Calculated properties

Task: estimate the r2SCAN meta-GGA result for L10 CrPt [P4/mmm].
Answer: calculated band-gap energy 0.00 eV

Task: estimate the HSE06 hybrid DFT result for monoclinic LaPO<sub>4</sub>.
Answer: calculated min. direct gap 7.60 eV, ρ<sub>calc</sub> 5.03 g/cm3 and energy relative to the most stable decomposition products -160 meV per atom
Measurements on it find an optical gap of 8.0 eV (host exciton creation energy near 10 K) and a density of 5.08 g/cm³ (monazite, calculated from cell).

Q: What does r2SCAN meta-GGA give for the tantalum boride Ta<sub>8</sub>B<sub>11</sub> [Cmcm]?
A: The calculated band-gap energy is 0.00 eV.

Task: estimate the DFT (PBEsol) result for rock-salt ZrC [Fm-3m].
Answer: bulk modulus B<sub>0</sub> 237 GPa
Experiment gives it a bulk modulus of 206 GPa (298 K).

Task: estimate the r2SCAN meta-GGA result for Ti<sub>5</sub>Co<sub>6</sub>Cu intermetallic [P-3m1].
Answer: maximum local magnetic moment 1.30 Bohr magnetons, net magnetization 0.25 T, magnitude of the spin polarisation P at the Fermi energy 60 % and FM stabilisation energy against the most favourable competing order 32 meV per magnetic atom

Q: What does r2SCAN meta-GGA give for a neutral vacant O site in lanthanum palladium oxide LaPd<sub>3</sub>O<sub>4</sub> [Pm-3n] (O-rich)?
A: The ΔE<sub>f</sub> is 2.75 eV.

Task: estimate the r2SCAN meta-GGA result for the (113) facet of ScNi<sub>12</sub>Sn<sub>3</sub> intermetallic [P4/mmm].
Answer: surface energy σ 1.73 J/m2

Q: What does r2SCAN meta-GGA give for the (21-30) facet of yttrium indium nitride Y<sub>4</sub>InN<sub>3</sub> [P6<sub>3</sub>/mmc]?
A: The work function is 2.50 eV.